r2SCAN meta-GGA run on Sc2Se2Te [Immm, No. 71], using the Y2Se2Te cell parameters finished: calculated bandgap = 1.6 eV
DFT-LDA run on CdI2-type hafnium(IV) sulfide finished: calculated bandgap = 0.6 eV [experiment: band gap = 1.96 eV (indirect)]
r2SCAN+SOC run on WSO2 [Cmmm, No. 65] finished: calculated bandgap = 0.0 eV
HSE06 hybrid DFT run on α-elemental tin [Fd-3m, No. 227], (001) biaxial strain, ε = +1.5% (remark: doubtful) finished: calculated bandgap = 0.3 eV [experiment: unstrained Sn (Fd-3m): band gap = 0 eV (at an unstated temperature)]
B3LYP run on K3Cu3P2 [R-3m] finished: calculated bandgap = 2.6 eV
r2SCAN meta-GGA run on ordered BeS0.5Te0.5 [I-42d, No. 122] finished: calculated bandgap = 2.6 eV
HSE06 hybrid DFT run on SrPbCu2P2 [P-3m1, No. 164] finished: calculated bandgap = 0.0 eV
HSE06 hybrid DFT run on ordered Cs2PtSTe0.5Se0.5 [Cm, No. 8], at 8 GPa finished: calculated bandgap = 2.0 eV